When Bi13O20 (space group I23) is calculated with r2SCAN meta-GGA, the B_0 is 57 GPa.
We ran r2SCAN meta-GGA on ThTi2O6 (space group C2/m) and found that its B_0 is 162 GPa.
We ran r2SCAN meta-GGA on tetragonal BaCu9Al2 (space group I4_1/amd) and found that its B_0 is 95 GPa.
When cubic Tb2MgS4 (space group Fd-3m) is calculated with r2SCAN meta-GGA, the B_0 is 67 GPa.
When rhombohedral SnGeO3 (space group R-3) is calculated with r2SCAN+rVV10, the B_0 is 48 GPa.
We ran r2SCAN meta-GGA on tetragonal TlInTe2 (space group I4/mcm) and found that its B_0 is 23 GPa. As measured, TlInTe2 (I4/mcm) has a bulk modulus of 19.4 GPa (tetragonal TlSe-type (B37), powder, high-pressure synchrotron XRD).
When triclinic Cs11InNb4Te4S12 (space group P1) is calculated with r2SCAN+rVV10, the B_0 is 15 GPa.
We ran r2SCAN+rVV10 on cubic Cs6WO4TeF2 (space group F-43m) and found that its B_0 is 23 GPa.